Computed values

tetragonal NaZrHO2 [P4mm, tetragonal] / r2SCAN, of the electrons alone, at long wavelengths / linear birefringence 0.102 / refractive index (RI) 2.041
triclinic Mg(BF4)2 [P1, triclinic] / r2SCAN, of the electrons alone, at long wavelengths / linear birefringence 0.009 / refractive index (RI) 1.371
wolframite-type ScNbO4 [P2/c] / r2SCAN, of the electrons alone, at long wavelengths / linear birefringence 0.124 / refractive index (RI) 2.234
rhombohedral LiRaBr3 [R-3c, rhombohedral] / r2SCAN, of the electrons alone, at long wavelengths / linear birefringence 0.007 / refractive index (RI) 1.868
Pb3S2I2 [R-3m] / r2SCAN, of the electrons alone, at long wavelengths / linear birefringence 0.425 / refractive index (RI) 2.984
hexagonal RbYTe2 [P63/mmc, hexagonal] / r2SCAN, of the electrons alone, at long wavelengths / linear birefringence 0.329 / refractive index (RI) 2.406
monoclinic Pb2SnF6 [P2/c, monoclinic] / r2SCAN, of the electrons alone, at long wavelengths / linear birefringence 0.039 / refractive index (RI) 1.854
monoclinic Bi2Se3 [C2/m, monoclinic] / r2SCAN, of the electrons alone, at long wavelengths / linear birefringence 0.235 / refractive index (RI) 4.164
tetragonal Sc(CN2)F [P4/mbm, tetragonal] / HSE06, of the electrons alone, at long wavelengths / linear birefringence 0.376 / refractive index (RI) 1.798
orthorhombic Li3TlHgTe3 [Pmm2, orthorhombic] / r2SCAN, of the electrons alone / linear birefringence 0.133 / refractive index (RI) 2.856
Na2MgSnTe4 [I-42m] / r2SCAN, of the electrons alone, at long wavelengths / linear birefringence 0.304 / refractive index (RI) 2.729
monoclinic LiV2O5F [Cm, monoclinic] / r2SCAN, of the electrons alone, at long wavelengths / linear birefringence 0.639 / refractive index (RI) 2.219
cubic LiZnSb [F-43m, cubic] / HSE06, of the electrons alone, at long wavelengths / linear birefringence 0.000 / refractive index (RI) 3.430
tetragonal PbS2 [I4/mcm, tetragonal] / r2SCAN, of the electrons alone, at long wavelengths / linear birefringence 0.165 / refractive index (RI) 3.455
rhombohedral NaPF6 [R-3, rhombohedral] / r2SCAN, of the electrons alone, at long wavelengths / linear birefringence 0.012 / refractive index (RI) 1.270
hexagonal NaSnP [P63mc, hexagonal] / r2SCAN, of the electrons alone, at long wavelengths / linear birefringence 0.714 / refractive index (RI) 2.983
calcite LuBO3 [R-3c, rhombohedral] / HSE06, of the electrons alone, at long wavelengths / linear birefringence 0.075 / refractive index (RI) 1.761
trigonal CaBe2As2 [P-3m1, trigonal] / HSE06+D3, of the electrons alone, at long wavelengths / linear birefringence 0.105 / refractive index (RI) 2.991
matlockite-type BiOBr / r2SCAN, of the electrons alone, at long wavelengths / linear birefringence 0.369 / refractive index (RI) 2.457; vs measured: BiOBr (layered BiOBr, P4/nmm): refractive index = 2.2 (nanostructure, at 1550 nm, in the basal plane, spectral ellipsometry)
orthorhombic GeIBr [Pnma, orthorhombic] / r2SCAN, of the electrons alone / linear birefringence 0.562 / refractive index (RI) 2.427
Na2BaMg(CO3)2F2 [P-3m1] / HSE06, of the electrons alone, at long wavelengths / linear birefringence 0.113 / refractive index (RI) 1.538
rhombohedral MgZnSi2O6 [R-3, rhombohedral] / r2SCAN, of the electrons alone, at long wavelengths / linear birefringence 0.002 / refractive index (RI) 1.541
orthorhombic CsSrCl3 [Pnma, orthorhombic] / r2SCAN, of the electrons alone / linear birefringence 0.004 / refractive index (RI) 1.586
Rb4K6Tl5Cl15 [Immm] / r2SCAN, of the electrons alone, at long wavelengths / linear birefringence 0.056 / refractive index (RI) 1.684
cubic perovskite RbCaBr3 / r2SCAN, of the electrons alone, at long wavelengths / linear birefringence 0.000 / refractive index (RI) 1.674
monoclinic Li3NbOCl5 [P2/m, monoclinic] / r2SCAN, of the electrons alone / linear birefringence 0.303 / refractive index (RI) 1.955
rhombohedral HgZnTe2 [R3m, rhombohedral] / r2SCAN, of the electrons alone, at long wavelengths / linear birefringence 0.018 / refractive index (RI) 3.263
CdSnSiS4 [I-4] / r2SCAN, of the electrons alone, at long wavelengths / linear birefringence 0.063 / refractive index (RI) 2.852
RuAsP [P2/m] / r2SCAN, of the electrons alone, at long wavelengths / linear birefringence 0.617 / refractive index (RI) 4.296
PbTiO3 [Cmcm] / r2SCAN, of the electrons alone, at long wavelengths / linear birefringence 0.078 / refractive index (RI) 2.670; vs measured: PbTiO3 (tetragonal, P4mm): refractive index = 2.75 (at 589 nm)
trigonal NaSnBr3 [P31c, trigonal] / r2SCAN, of the electrons alone, at long wavelengths / linear birefringence 0.042 / refractive index (RI) 2.113
monoclinic MoO2Cl2 [Cc, monoclinic] / r2SCAN, of the electrons alone / linear birefringence 0.085 / refractive index (RI) 1.995